Q: What does HSE06 give for TlInS₂-II (112̄0) (space group R3̄m, no. 166) (3.8 Å thick)?
A: The calculated smallest direct gap is 2.623 eV.
In experiments on bulk TlInS2 (monoclinic layered, C2/c), the smallest direct gap is 2.28 eV (300 K, optical measurements).

Q: What does LDA give for the (010) face of platinum germanide (PtGe₂) (space group Pnnm, no. 58) (9.3 Å thick)?
A: The work function is 4.9 eV.

Q: What does SevenNet-0 (machine-learned potential) give for L21 FeCo₂Ge?
A: The volume is 12 Å³ per atom.

Q: What does PBE give for tetragonal WSi₂ (001) (7.8 Å thick)?
A: The density of states within about 0.2 eV of the Fermi level is 0.604 states/eV per atom.

Task: estimate the HSEsol result for chalcopyrite CuGaS₂ (110) (7.5 Å thick).
Answer: ionization potential 6.2 eV

Q: What does optB88-vdW give for a 2D slab of SnSeO₄?
A: The electron affinity is 4.7 eV.

Task: estimate the PBEsol result for the (101̄0) face of manganese niobium arsenide (MnNbAs₂) (space group P3̄m1, no. 164) (12.4 Å thick).
Answer: net magnetic moment 0.8 μB per atom

Task: estimate the r2SCAN+D3(BJ)-ATM result for GaAl₄As₄Sb (space group R3m, no. 160).
Answer: volume 24 Å³ per atom

Task: estimate the HSE06@PBE result for the (110) surface of zinc-blende CdTe (space group F-43m) (4.6 Å film).
Answer: calculated smallest direct gap 2.677 eV
Experimentally, bulk CdTe (F-43m) has a band gap of 1.5 eV (bulk).

Q: What does PBE give for Hf6ZrC4N3 (space group R3m)?
A: The density of states within about 0.4 eV of the Fermi level is 0.199 states/eV per atom.

Q: What does SCAN give for gold incorporated on the nickel sublattice (site 2 of 5) in Fe-Co-Ni compound Fe₃CoNi₈ (space group Pmmm, no. 47) (x_Au = 12.5%)?
A: The density of states within about 0.4 eV of the Fermi level is 0.586 states/eV per atom, the spin polarisation near the Fermi level is -54.84 %, the net spin moment of the cell is 16.73 μB and the largest spin moment on one atom is 3.225 μB.

Task: estimate the PBE+D3 result for MgSiN₂ (space group P3m1, no. 156).
Answer: volume 11 Å³ per atom

Task: estimate the Stillinger-Weber (force field) result for Cd₆Se₅S (space group P31m, no. 157).
Answer: volume 27 Å³ per atom

Q: What does PBE give for a (001) film of LiAg (about 9 Å thick, with Cd for the outermost Ag)?
A: The work function is 3.4 eV.

Q: What does rSCAN give for the La-Y compound LaY (space group P3m1, no. 156)?
A: The density of states within about 0.4 eV of the Fermi level is 1.474 states/eV per atom.

Task: estimate the PBEsol result for a neutral vacant selenium site (site 1 of 3) in aluminum selenide (Al₂Se₃) (space group Cc, no. 9) (calculated in a cell of 30 atoms).
Answer: mean outward shift of the defect site's first shell of neighbours -0.395 Å and largest shift of a host atom 0.510 Å